Formula & Symmetry & System & Functional & Result & measured \\
\hline
In & I4/mmm & - & DFT-r2SCAN & mean density of states in a window of roughly ±0.2 eV centred on E$_F$ 0.396 states/eV per atom; mean magnitude of the group velocity on the Fermi surface 16.76 10⁵ m/s; isotropically averaged Drude plasma energy 10.64 eV; intraband plasma frequency ω$_p$ (E ∥ ab) 10.57 eV; c-axis unscreened plasma energy 10.78 eV; direction-averaged ρλ 7.396 10⁻¹⁶ Ω m² & plasma energy = 10.9 eV (unrestricted Drude plus two-Lorentz fit) \\
ZrPt2S2Te4 & P3m1 & - & r2SCAN+rVV10+SOC & average volume per atom 24.2 A^3/atom & - \\
Ca2LaTaO6 & R-3 & - & MACE-MPA-0 (machine-learned potential) & average volume per atom 14.8 A^3/atom & - \\
Ca$_2$MgSe$_3$ & Immm & - & rev-vdW-DF2 & average volume per atom 24.1 A^3/atom & - \\
La4SeS3F4 & Fmm2 & - & DFT-r2SCAN & harmonic average of the effective mass of holes over crystal directions 0.671 mₑ; highest Γ-point phonon frequency of the simulation cell 364.4 cm^-1; energy relative to the composition-weighted average of LaSF and LaSeF in their P-6m2 forms 4.764 meV/atom & - \\
Cu10InSn & C2/m & - & OFR2 & calculated E$_g$ 0.00 eV & - \\
Cl$_6$RbSrTl & P312, No. 149 & - & HISS & calculated E$_g$ 4.32 eV & - \\
BeTe & P4$_2$/mnm & uniaxial strain ∥ [110]: +2% & DFT-r2SCAN & ε$_s$ 8.0 & - \\
VSiSb & P4/nmm & - & DFT-PBEsol & mean density of states in a window of roughly ±0.2 eV centred on E$_F$ 0.251 states/eV per atom; Hill shear modulus 115.4 GPa; Young's modulus (Voigt–Reuss–Hill average) 272.3 GPa; c$_{11}$ 273.6 GPa; c$_{12}$ 95.61 GPa; c$_{13}$ 69.31 GPa & - \\
RbBaSrO$_6$Br & R3m & fixed RbBaSrO$_6$I cell & DFT-r2SCAN & frequency of the lowest Γ-point optical mode (negative values denote imaginary frequencies) 65.84 cm^-1; average ε$_∞$ 3.161; long-wavelength index of refraction (isotropic average) 1.778 & - \\
CsHSe & P2$_1$/m & - & AM05 & average volume per atom 34.9 A^3/atom & - \\
NbMoPd & P4/nmm & (001)-plane biaxial strain: +1% & DFT-HSE06 & average volume per atom 16.2 A^3/atom & - \\